Ti2BaCaO6 (space group P4/mmm) | HSE | theoretical bandgap 3.1 eV
ZrCuTlS3 (space group Cmcm) | DFT-LDA | theoretical bandgap 0.6 eV
Ga2AsP (space group P21/m) | GGA-PBE | theoretical bandgap 0.4 eV; vs measured: Ga2AsP (alloy, F-43m): band gap 2.0 eV (300 K)
HgTe (space group P3221) | WC | theoretical bandgap 0.6 eV; vs measured: HgTe (F-43m): band gap 0 eV (a semimetal, at an unstated temperature)